SOGGA predicts that In₂Si₂O₇ (indium disilicate) (C2/m, #12) (+2% uniaxial strain along [001], other dimensions held) (remark: without LO-TO splitting) has a highest phonon wavenumber at q = 0 (without LO–TO splitting) of 1112 1/cm. When unstrained In2Si2O7 (C2/m) is measured, the highest zone-centre phonon is 1175 cm⁻¹ (infrared spectroscopy).

r2SCAN gives SrZnAgSn₂ (I-4m2, #119) a ρ0λ along c of 29.60 10⁻¹⁶ Ω m².

N12 predicts that Au₂CdSiTe₄ (I-42m, #121) has a formation enthalpy of -0.08 eV atom⁻¹.

LDA gives Mg₃Mn₃Se₄Te₂ (P3m1, #156) (remark: not the ground state; doubtful: the gap is so narrow that the bands may be inverted) a me* of 0.09 m_0.

rev-vdW-DF2 predicts that SiSSe (Cmmm, #65) (at 4 GPa) has an average volume per atom of 21.2 Å³/atom.

PBEsol gives MgY2ScP (P4/mmm) (remark: without LO-TO splitting) a highest phonon wavenumber at q = 0 (without LO–TO splitting) of 461 1/cm.

RS-DDH gives LiIn₂SbTe₂ (I-4m2, #119) (+1.5% biaxial strain in the (110) plane, other dimensions held) a calculated direct band gap of 0.997 eV.

r2SCAN predicts that Cd₂HgAsI₃ (Pm, #6) has an average volume per atom of 39.0 Å³/atom.

B3LYP gives CuIn3P2Se2 (P-4m2) a calculated Eg of 1.10 eV.

PBEsol gives TaMnRh₂ (P4/mmm, #123) an average volume per atom of 13.9 Å³/atom.

HSE06 predicts that VNi₅ (F-43m, #216) has a calculated Eg of 0.00 eV.

AM05 gives Zr₂AuCu (P4/mmm, #123) a formation enthalpy of -0.29 eV atom⁻¹.